Computed values

When pyrite-type CdS$_2$ is calculated with r²SCAN, the compression modulus is 67 GPa.

We ran r²SCAN on ZrTi7N8 (Fm-3m) and found that its compression modulus is 289 GPa.

We ran r²SCAN on K$_2$Ti$_2$O$_5$ (#12) and found that its compression modulus is 63 GPa.

We ran r2SCAN+rVV10 on AgMo$_7$Te$_3$Se$_{11}$ (#146) and found that its compression modulus is 39 GPa.

When Y$_2$AgAlO$_5$ (#187) is calculated with r²SCAN, the compression modulus is 146 GPa.

We ran r²SCAN on CaTi$_8$O$_6$ (#10) and found that its compression modulus is 158 GPa.

We ran r²SCAN on W$_5$Re$_2$Ge$_2$ (#139) and found that its compression modulus is 275 GPa.

We ran r²SCAN on Sc$_6$Ge$_2$VS$_6$ (#225) and found that its compression modulus is 87 GPa.

When Zr$_3$Ti$_3$BBi$_2$ (#189) is calculated with r²SCAN, the compression modulus is 118 GPa.

We ran r²SCAN on LiMgAlP$_2$ (#14) and found that its compression modulus is 45 GPa.

When Ga$_4$GeSiTe$_4$ (#156) is calculated with r2SCAN+rVV10, the compression modulus is 31 GPa.

We ran PBEsol on rhombohedral BiAlO$_3$ and found that its compression modulus is 139 GPa.

We ran r²SCAN on K$_5$V$_2$O$_6$(O$_2$)$_3$ (#1) and found that its compression modulus is 24 GPa.

When Sr$_3$AsI$_3$ (#214) is calculated with r²SCAN, the compression modulus is 19 GPa.

When tetragonal Ta24CsSi6Te24 (No. 83) is calculated with r2SCAN+rVV10, the compression modulus is 27 GPa.

We ran r²SCAN on ZnIn14TcO24 (P-1) and found that its compression modulus is 169 GPa.

We ran r2SCAN+U on TiSnO3 (P42/n) and found that its compression modulus is 56 GPa. In experiments on TiSnO3 (R-3), the bulk modulus is 23 GPa (synchrotron powder diffraction in a diamond anvil cell to 19 GPa).

We ran r2SCAN+rVV10 on Rb2CuAl4Si2 (I4/mmm) and found that its compression modulus is 30 GPa.

When InAs$_3$O$_9$ (#166) is calculated with r2SCAN+rVV10, the compression modulus is 153 GPa.

When PtTe (P42/mmc) is calculated with r2SCAN+rVV10, the compression modulus is 99 GPa.

When Cs$_3$RbPtTe (#26) is calculated with r2SCAN+rVV10, the compression modulus is 14 GPa.

We ran r2SCAN+U on Sc$_7$W$_3$O$_{20}$ (#65) and found that its compression modulus is 193 GPa.

We ran r2SCAN+U on Ba$_{15}$BiCu$_8$W$_8$O$_{48}$ (#1) and found that its compression modulus is 120 GPa.

When Mg2HgTe3 (Cc) is calculated with r2SCAN+rVV10, the compression modulus is 40 GPa.

We ran r²SCAN on Ta$_3$B$_2$C$_2$ (#194) and found that its compression modulus is 327 GPa.

We ran r²SCAN on Ni$_2$PtCu$_2$Al$_5$ (#166) and found that its compression modulus is 167 GPa.

When La3Al4 (Cmcm) is calculated with r²SCAN, the compression modulus is 49 GPa.

We ran r²SCAN on Ca$_3$BiCuTi$_3$O$_{12}$ (#1) and found that its compression modulus is 163 GPa.

When Ir$_8$Zn$_4$GaSi$_3$ (#1) is calculated with r²SCAN, the compression modulus is 251 GPa.

When TbMgPd (#189) is calculated with r²SCAN, the compression modulus is 76 GPa.

We ran r²SCAN on Y$_3$Sc$_2$Ga$_3$O$_{12}$ (#157) and found that its compression modulus is 176 GPa.

We ran r²SCAN on Al$_2$SiO$_5$ (#15) and found that its compression modulus is 262 GPa. In the lab, Al2SiO5 (sillimanite, Pnma) shows a bulk modulus of 170.8 GPa (single crystal, 298 K, adiabatic).